We ran HSE06 hybrid DFT on the (001) face of AgAuTe (space group C2/m, monoclinic) (11.1 Å slab) and found that its calculated band gap E_g is 0.00 eV.
When Ba2SrCa (space group R3m) is calculated with DFT (PBEsol), the calculated band gap E_g is 0.00 eV.
We ran HSE03 on a freestanding sheet of Ag2TcBr6 (space group R-3, rhombohedral) (2-layer stack) and found that its calculated band gap E_g is 0.00 eV.
We ran HSE06 hybrid DFT on Ge2CSn3Si2 (space group Cm) and found that its calculated band gap E_g is 0.37 eV.
When the (110) surface of Ti4TaAl5 (space group P4/mmm) (7.9 Å film) is calculated with HSE06 hybrid DFT, the calculated band gap E_g is 0.00 eV.
We ran HSEsol on the (100) face of ThCuPO (space group P4/nmm, tetragonal) (3.9 Å slab) and found that its calculated band gap E_g is 0.50 eV.
We ran HISS on Rb2TlTb3S6 (space group C2/m) and found that its calculated band gap E_g is 3.33 eV.
When BaPbAl4S8 (space group P422) is calculated with r2SCAN meta-GGA, the calculated band gap E_g is 3.44 eV.
When a (110) slab of Zr3Te (with a thickness of about 10 Å) is calculated with DFT (PBEsol), the calculated band gap E_g is 0.00 eV.
We ran HISS on the (001) face of Bi2O2Se (space group C2/c, monoclinic) (11.5 Å slab) and found that its calculated band gap E_g is 2.88 eV.
When Heusler MgPd2Sb is calculated with DFT (PBEsol), the calculated band gap E_g is 0.00 eV.
When Zr2Nb2BiSb (space group Cmcm, orthorhombic) is calculated with DFT-LDA, the calculated band gap E_g is 0.00 eV.
When the (010) surface of YAsS (space group Pnma) (9.4 Å film) is calculated with DFT (PBEsol), the calculated band gap E_g is 0.00 eV.
When the (10-10) surface of CrRh5 (space group P-62m) (4.0 Å film) is calculated with LDA+SOC, the calculated band gap E_g is 0.00 eV.
We ran HSE06 hybrid DFT on the (110) face of Pd8AgGa2 (space group C2/m, monoclinic) (11.4 Å slab) and found that its calculated band gap E_g is 0.00 eV.
When the (001) face of RhAsP (space group P2_1, monoclinic) (13.7 Å slab) is calculated with rev-vdW-DF2, the calculated band gap E_g is 0.00 eV.
When ordered PbHf0.5Zr0.5O3 (space group R-3, rhombohedral) is calculated with ωB97X (remark: doubtful: the step to a band edge, which was taken from another method's bands, may not hold here), the calculated band gap E_g is 8.59 eV.
We ran DFT (PBEsol) on Ti4CoIr3 (space group Cmmm) and found that its calculated band gap E_g is 0.00 eV.
When the (101) face of PdAuIn4 (space group P4/mmm, tetragonal) (7.4 Å slab) is calculated with r2SCAN meta-GGA, the calculated band gap E_g is 0.00 eV.
We ran GW (G0W0@r2SCAN) on Li2BaGeO4 (space group I-42m, tetragonal) and found that its calculated band gap E_g is 6.18 eV.
When the (101) face of Mg2Sn5 (space group P4/mbm, tetragonal) (7.7 Å slab) is calculated with EV93, the calculated band gap E_g is 0.00 eV.
When the (110) face of ZrPbO4 (space group I4_1/a, tetragonal) (3.7 Å slab) is calculated with r2SCAN meta-GGA, the calculated band gap E_g is 1.27 eV.
We ran r2SCAN+rVV10 on the (010) face of Sc2Ni2Zn (space group Immm, orthorhombic) (10.2 Å slab) and found that its calculated band gap E_g is 0.00 eV.
We ran HSE03 on ordered Hg0.75Cd0.25Se0.5Te0.5 (space group Cm, monoclinic) and found that its calculated band gap E_g is 0.00 eV.
We ran r2SCAN+rVV10 on In2GaPSb2 (space group P3m1) and found that its calculated band gap E_g is 0.00 eV.
When the (010) face of Ca2PdCuAl4 (space group Amm2, orthorhombic) (4.2 Å slab) is calculated with HISS, the calculated band gap E_g is 0.00 eV.
When bulk SrTe (Fm-3m) is measured, the smallest direct gap is 3.6 eV (optical spectroscopy). We ran HSE06 hybrid DFT on the (10-10) surface of SrTe (space group P63/mmc) (15.9 Å film) and found that its calculated band gap E_g is 2.59 eV.
We ran HISS on a freestanding sheet of ordered GaTe0.5S0.5 (space group C2/m, monoclinic) (2-layer stack) and found that its calculated band gap E_g is 2.13 eV.
When BaNiZnGe2 (space group F222, orthorhombic) is calculated with DFT (PBEsol), the calculated band gap E_g is 0.00 eV.
We ran DFT (PBEsol) on the (110) face of AcBr2I (space group Cmcm, orthorhombic) (8.9 Å slab) and found that its calculated band gap E_g is 3.05 eV.
We ran HSE06 hybrid DFT on the (010) face of AuAsTe (space group Cm, monoclinic) (8.0 Å slab) and found that its calculated band gap E_g is 0.00 eV.
We ran HSE06 hybrid DFT on the (10-10) face of InGa3Al2N6 (space group P31m, trigonal) (4.8 Å slab) and found that its calculated band gap E_g is 2.54 eV.